CaCu5-type SrCu5 [P6/mmm] was studied in r2SCAN, where its volume per atom equals 15.7 Å^3/atom. When it is measured, the volume is 16.21 Å³/atom (diffraction).
Within r2SCAN+rVV10, Cs2HAsO4·2H2O [P21/c] is found to have a volume per atom of 13.9 Å^3/atom. Experiment gives Cs2HAsO4·2H2O (P21/c) a volume of 14.18 Å³/atom (100 K, diffraction).
Within r2SCAN+D4, hexagonal H1 Hf2 Nb1 S6 [P6_3/mmc, hexagonal] is found to have a volume per atom of 19.6 Å^3/atom.
Within PBE+D3, alpha-HfNCl is found to have a volume per atom of 19.3 Å^3/atom.
Ti2O4·3H2O [C2] was studied in r2SCAN+rVV10, where its volume per atom equals 8.2 Å^3/atom.
Within r2SCAN, orthorhombic Au1 La1 Y1 [Pnma, orthorhombic] is found to have a volume per atom of 28.6 Å^3/atom.
monoclinic O1 Pb2 S1 [P2_1/m, monoclinic] was studied in r2SCAN+rVV10, where its volume per atom equals 22.9 Å^3/atom.
W2O3Br4 [C2/m] was studied in r2SCAN, where its volume per atom equals 24.0 Å^3/atom.
Within r2SCAN, orthorhombic Cu1 K2 P1 [Cmcm, orthorhombic] is found to have a volume per atom of 26.0 Å^3/atom.
RhTe3 [C2/m] was studied in r2SCAN+D4, where its volume per atom equals 26.9 Å^3/atom.
monoclinic Ca1 Hf1 S4 Tl2 [C2/c, monoclinic] was studied in r2SCAN+rVV10, where its volume per atom equals 24.4 Å^3/atom.
Within r2SCAN, NaCu2P2 [I4/mmm] is found to have a volume per atom of 14.9 Å^3/atom.